AM05 run on LaScO3 in P3m1, at 16 GPa (remark: doubtful) finished: mh* (harmonic average over directions) = 1.093 m₀
PBEsol run on rhombohedral HfCrNO in R3m, rhombohedral finished: computed energy band gap = 0.00 eV
PBE+U run on tetragonal Cu2CrSiO5 in P4/nmm, tetragonal finished: a = 6.766 Å, c-axis length = 4.223 Å
PBEsol run on monoclinic AgCrHfS4 in P2/m, monoclinic, -0.8% axial strain in the [100] direction finished: distance from hafnium to the furthest atom in its first coordination sphere = 2.508 Å, average Poisson strain = 0.236 %
r2SCAN run on orthorhombic PbGe7 in Pmm2, orthorhombic, +1.5% [100]/[010] shear strain finished: computed energy band gap = 0.00 eV
PBEsol run on monoclinic HfSnTi2O8 in P2, monoclinic finished: wavenumber of the lowest-lying optical phonon at the Brillouin zone centre (negative if imaginary) = 106.0 cm^-1, average high-frequency dielectric constant = 5.147, long-wavelength refractive index n∞ averaged over polarisation directions = 2.269
PBEsol run on tetragonal Ta2Si in I4/mcm, tetragonal finished: volume = 15.8 Å3/atom
PBEsol run on monoclinic Y3Ir2Ga2Sb2 in C2/m, monoclinic, +0.5% axial strain in the [001] direction finished: DOS within ~0.2 eV of EF = 0.463 states/eV per atom, strain-induced change in total energy = 0.227 meV per atom, tension-positive uniaxial stress = 0.606 GPa
PET-OMat-S+D3(BJ) (machine-learned potential) run on trigonal Si6GeSn5 in P3m1, trigonal, -2% isotropic strain within the (0001) plane finished: strain-induced change in total energy = 8.260 meV per atom, mean in-plane stress (negative in compression) = -2.659 GPa
RPBE run on TiO in P63/mmc (remark: doubtful: it includes the strain energy of another functional's geometry) finished: relative energy E_rel (reference: C2/m structure) = 117.9 meV per atom
PET-OMat-S+D3(BJ) (machine-learned potential) run on tetragonal CSi5N8 in I-4, tetragonal finished: wavenumber of the lowest-lying optical phonon at the Brillouin zone centre (negative if imaginary) = 285.9 cm^-1
PBEsol run on trigonal LiSrLaTi3O9 in P3m1, trigonal (remark: doubtful: it includes the strain energy of another functional's geometry) finished: formation energy from the elements = -3.28 eV per atom
MACE-MPA-0 (machine-learned potential) run on tetragonal YAlN2 in P4/mmm, tetragonal, lattice fixed to that of ScAlN2 (remark: without LO-TO splitting) finished: ω_max(Γ) = 712 cm^-1
SevenNet-0 (machine-learned potential) run on Pb3ZrTi2O9 in P4mm finished: bulk modulus K = 59 GPa
MACE-MPA-0+D3(BJ) (machine-learned potential) run on tetragonal CsAuI3 in I4/mmm finished: volume = 41.5 Å3/atom [lab value: volume = 41.49 Å³/atom (297 K, diffraction)]
PBEsol run on GaS, two-dimensional structure finished: computed energy band gap = 2.47 eV